Computed values

Within DFT (r2SCAN), ilmenite-type cadmium metagermanate is found to have a calculated band gap of 2.31 eV.

Within r2SCAN+U, Mn3V2Si3O12 (Ia-3d) is found to have a calculated band gap of 1.35 eV.

GaAlN2 (P3m1) was studied in DFT (r2SCAN), where its calculated band gap equals 3.39 eV.

Within DFT (PBEsol), SrPd2As2 (I4/mmm) is found to have a calculated band gap of 0.00 eV. In the lab, it shows a band gap of 0 eV (ThCr2Si2 type, collapsed tetragonal, a metal, no gap).

scandium sulfate (R-3) was studied in hybrid DFT (HSE06), where its calculated band gap equals 6.71 eV.

AgGaTeSe (I212121) was studied in hybrid DFT (HSE06), where its calculated band gap equals 1.33 eV.

Cu2GaS3 (Cc) was studied in hybrid DFT (HSE06), where its calculated band gap equals 0.00 eV.

BiCuW2O8 (P-1) was studied in hybrid DFT (HSE06), where its calculated band gap equals 2.28 eV. In the lab, it shows a smallest direct gap of 1.95 eV (triclinic, powder, UV-vis absorption).